With LDA, we obtain for Ge$_3$Si (C2/m) (under uniaxial strain of +3% in the [001] direction) a lattice constant a of 12.97 Å, a lattice constant b of 3.906 Å, a lattice constant c of 7.010 Å, a density of 4.669 g/cm³, a mean distance to the nearest neighbour of 2.406 Å and a shortest distance from Si to its first shell of neighbours of 2.377 Å.

Calculations on Fe2GaP (P21) with PBE yield a lattice constant a of 4.569 Å, a lattice constant b of 4.553 Å, a lattice constant c of 4.584 Å, a density of 7.415 g/cm³, a mean distance to the nearest neighbour of 2.262 Å and a β of the conventional cell of 94.01 °.

With PBE, we obtain for YF3 (Pm-3m) a lattice constant a of 4.365 Å, a density of 2.913 g/cm³ and a mean distance to the nearest neighbour of 2.182 Å. In the lab, YF3 (Pnma) shows a density of 5.069 g/cm³.

Calculations on MoNbN$_2$ (P-6m2) (under uniaxial strain of +0.8% in the [0001] direction) with PBE yield a lattice constant a of 2.951 Å, a lattice constant c of 5.546 Å, a density of 8.611 g/cm³, a mean distance to the nearest neighbour of 2.188 Å, a shortest distance from Mo to its first shell of neighbours of 2.179 Å and a longest distance from Mo to its first shell of neighbours of 2.179 Å.

Calculations on Fe$_3$CoPdNi$_7$ (Pmm2) ((001)-plane biaxial strain: +1.5%) with PBEsol yield a lattice constant a of 3.580 Å, a lattice constant b of 3.621 Å, a lattice constant c of 10.30 Å, a density of 9.248 g/cm³, a mean distance to the nearest neighbour of 2.458 Å and a shortest distance from Fe to its first shell of neighbours of 2.427 Å.

With PBEsol, we obtain for 2H-gallium antimonide (under uniaxial strain of -1.2% in the [11-20] direction) a lattice constant a of 4.308 Å, a lattice constant c of 7.113 Å, a density of 5.609 g/cm³, a mean distance to the nearest neighbour of 2.634 Å, a shortest distance from Sb to its first shell of neighbours of 2.634 Å and a longest distance from Sb to its first shell of neighbours of 2.653 Å. In the lab, unstrained GaSb (zincblende, F-43m) shows a density of 5.614 g/cm³.

Calculations on LiMnTiO$_4$ (C2/c) with PBE+U yield a lattice constant a of 8.287 Å, a lattice constant b of 8.307 Å, a lattice constant c of 6.011 Å and a β of the conventional cell of 132.4 °.

Calculations on Ag$_3$AuCu$_2$Sn$_2$ (Amm2) with PBEsol yield a lattice constant a of 4.597 Å, a lattice constant b of 5.918 Å, a lattice constant c of 9.947 Å, a density of 10.86 g/cm³, a mean distance to the nearest neighbour of 2.770 Å and a shortest distance from Ag to its first shell of neighbours of 2.776 Å.

Calculations on beta-gallium(III) oxide (C2/m) ((010)-plane biaxial strain: -1.5%) with PBEsol yield a lattice constant a of 12.10 Å, a lattice constant b of 3.079 Å, a lattice constant c of 5.727 Å, a density of 6.008 g/cm³, a mean distance to the nearest neighbour of 1.854 Å and a shortest distance from Ga to its first shell of neighbours of 1.825 Å. Experimentally, Ga2O3 (C2/m) has a = 4.982, c = 13.433 Å (298 K, on the paper's own axes). Experimentally, unstrained Ga2O3 (beta, C2/m) has a density of 5.88 g/cm³.

With PBE, we obtain for Pd$_2$HgAg (C2/m) ((010)-plane biaxial strain: -2%) a lattice constant a of 9.162 Å, a lattice constant b of 3.079 Å, a lattice constant c of 4.941 Å, a density of 12.65 g/cm³, a mean distance to the nearest neighbour of 2.799 Å and a shortest distance from Ag to its first shell of neighbours of 2.793 Å.

With PBE+D3(BJ), we obtain for SnPtS$_4$ (P-3m1) ((0001)-plane biaxial strain: +1%) a lattice constant a of 3.650 Å, a lattice constant c of 10.49 Å, a density of 6.062 g/cm³, a mean distance to the nearest neighbour of 2.494 Å, a shortest distance from Pt to its first shell of neighbours of 2.410 Å and a longest distance from Pt to its first shell of neighbours of 2.410 Å.

Calculations on β-SnSe (Cmcm) with rev-vdW-DF2 yield a lattice constant a of 4.263 Å, a lattice constant b of 11.76 Å, a lattice constant c of 4.273 Å, a density of 6.132 g/cm³ and a mean distance to the nearest neighbour of 2.741 Å. Experiment gives SnSe (orthorhombic, Pnma) a density of 6.18 g/cm³.

With r2SCAN+D3(BJ), we obtain for WMoS$_3$Se (Cm) ((100)-plane biaxial strain: -0.75%) a lattice constant a of 12.72 Å, a lattice constant b of 3.179 Å, a lattice constant c of 5.505 Å, a density of 6.855 g/cm³, a mean distance to the nearest neighbour of 2.416 Å and a shortest distance from W to its first shell of neighbours of 2.392 Å.

Calculations on MgZnO2 (P3m1) with LDA yield a lattice constant a of 3.232 Å, a lattice constant c of 5.070 Å, a density of 4.407 g/cm³ and a mean distance to the nearest neighbour of 1.951 Å.

Calculations on YbMn$_2$SbBi (P3m1) with PBEsol yield a lattice constant a of 4.391 Å, a lattice constant c of 7.340 Å, a density of 8.313 g/cm³, a mean distance to the nearest neighbour of 2.736 Å, a shortest distance from Yb to its first shell of neighbours of 3.117 Å and a longest distance from Yb to its first shell of neighbours of 3.146 Å.

Calculations on alpha-chromium metal (at 3 GPa) with PBEsol yield a lattice constant a of 2.806 Å, a density of 7.814 g/cm³, a mean distance to the nearest neighbour of 2.430 Å, a shortest distance from Cr to its first shell of neighbours of 2.430 Å, a longest distance from Cr to its first shell of neighbours of 2.430 Å and a change in volume of -1.029 %. Experimentally, Cr (Im-3m) at ambient pressure has a density of 7.19 g/cm³ (at STP). Experimentally, Cr (α cI2, Im-3m) at ambient pressure has a = 2.884 Å.

With PBEsol, we obtain for an isolated sheet of HfZrP$_2$Cl$_2$ a lattice constant a of 3.639 Å, a lattice constant b of 6.302 Å, a mean distance to the nearest neighbour of 2.550 Å and a height between the outermost atoms of 3.039 Å.

Calculations on ScInN$_2$ (C2/m) ((001)-plane biaxial strain: -1.6%) with PBEsol yield a lattice constant a of 20.88 Å, a lattice constant b of 3.176 Å, a lattice constant c of 5.657 Å, a density of 6.683 g/cm³, a mean distance to the nearest neighbour of 2.238 Å and a shortest distance from Sc to its first shell of neighbours of 2.197 Å.

Calculations on SnGe$_3$Te$_4$ (Pm) ((001)-plane biaxial strain: -3%) with rev-vdW-DF2 yield a lattice constant a of 4.439 Å, a lattice constant b of 4.138 Å, a lattice constant c of 12.01 Å, a density of 6.381 g/cm³, a mean distance to the nearest neighbour of 2.811 Å and a shortest distance from Sn to its first shell of neighbours of 2.990 Å.

Calculations on VHf$_2$IrO$_8$ (Imm2) (at 10 GPa) with r²SCAN yield a lattice constant a of 6.608 Å, a lattice constant b of 6.541 Å, a density of 9.223 g/cm³, a mean distance to the nearest neighbour of 1.927 Å and a mean distance from the Hf site to its 6 nearest neighbours of 2.050 Å.

With PBE, we obtain for La$_2$FeAlO$_6$ (P4/mmm) a lattice constant a of 3.821 Å, a lattice constant c of 7.711 Å, a density of 6.736 g/cm³ and a mean distance to the nearest neighbour of 2.064 Å.

With r²SCAN, we obtain for GeSi$_3$C$_3$Sn (Pm) (under uniaxial strain of +1.5% in the [001] direction) a lattice constant a of 5.917 Å, a lattice constant b of 3.351 Å, a lattice constant c of 11.41 Å, a density of 4.574 g/cm³, a mean distance to the nearest neighbour of 1.987 Å and a shortest distance from Si to its first shell of neighbours of 1.864 Å.

Calculations on CuZnH3 (Pm-3m) with PBE yield a lattice constant a of 3.518 Å, a density of 5.034 g/cm³ and a mean distance to the nearest neighbour of 1.905 Å.

Calculations on BaCuSnO$_4$ (I4mm) (at 10 GPa) with PBEsol yield a lattice constant a of 3.751 Å, a lattice constant c of 12.62 Å, a density of 7.171 g/cm³, a mean distance to the nearest neighbour of 2.068 Å, a shortest distance from O to its first shell of neighbours of 1.876 Å and a longest distance from O to its first shell of neighbours of 2.103 Å.

With r²SCAN, we obtain for Cd5ZnS3Se3 (P3m1) a lattice constant a of 4.184 Å, a lattice constant c of 20.68 Å, a density of 5.086 g/cm³, a mean distance to the nearest neighbour of 2.531 Å, a shortest distance from Cd to its first shell of neighbours of 2.538 Å and a longest distance from Cd to its first shell of neighbours of 2.653 Å.

With PBE, we obtain for V$_3$Al$_2$C (P4$_1$32) a lattice constant a of 6.673 Å.

With PBEsol, we obtain for AgCuO$_4$ (Amm2) (at 7.5 GPa) a lattice constant a of 4.134 Å, a lattice constant b of 2.949 Å, a lattice constant c of 9.496 Å, a density of 6.755 g/cm³, a mean distance to the nearest neighbour of 1.965 Å and a shortest distance from Ag to its first shell of neighbours of 2.014 Å.

Calculations on NaMnSbO$_4$ (P4$_3$22) with PBE+U yield a lattice constant a of 6.490 Å and a lattice constant c of 8.740 Å.

Calculations on Zr$_2$Ti$_3$N$_5$ (C2/m) (under uniaxial strain of -2.4% in the [001] direction) with PBE yield a lattice constant a of 10.34 Å, a lattice constant b of 3.137 Å, a lattice constant c of 7.447 Å, a density of 6.210 g/cm³, a mean distance to the nearest neighbour of 2.131 Å and a shortest distance from Zr to its first shell of neighbours of 2.197 Å.

With PBE, we obtain for Sn2GeSi (P3m1) (+1% uniaxial strain along [0001]) a lattice constant a of 4.278 Å, a lattice constant c of 7.315 Å, a density of 4.843 g/cm³, a mean distance to the nearest neighbour of 2.620 Å, a shortest distance from Ge to its first shell of neighbours of 2.567 Å and a longest distance from Ge to its first shell of neighbours of 2.708 Å.

With rev-vdW-DF2, we obtain for indium(I) bromide (Cmcm) (under uniaxial strain of +1% in the [100] direction) a lattice constant a of 4.555 Å, a lattice constant b of 12.33 Å, a lattice constant c of 4.597 Å, a density of 5.010 g/cm³, a mean distance to the nearest neighbour of 3.030 Å and a shortest distance from In to its first shell of neighbours of 3.030 Å. Measurements on InBr (Cmcm) find a = 4.46, b = 12.39, c = 4.73 Å (diffraction, on the paper's own axes). Measurements on unstrained InBr (orthorhombic, Cmcm) find a density of 4.96 g/cm³.

With PBE, we obtain for Fe$_3$NiB$_4$ (Pm) ((010)-plane biaxial strain: +0.8%) a lattice constant a of 4.025 Å, a lattice constant b of 2.935 Å, a lattice constant c of 5.458 Å, a density of 6.940 g/cm³, a mean distance to the nearest neighbour of 1.961 Å and a shortest distance from Fe to its first shell of neighbours of 2.118 Å.